DFT results

As measured, SrSiO3 (C2/c) has a volume of 14.92 Å³/atom (293 K, diffraction).
Q: What does HSE give for pseudowollastonite-type strontium metasilicate?
A: The volume is 15.0 Å³ per atom.

Task: estimate the r²SCAN result for monoclinic In$_{2}$Ni$_{2}$Th (space group #12).
Answer: formation energy -0.43 eV per atom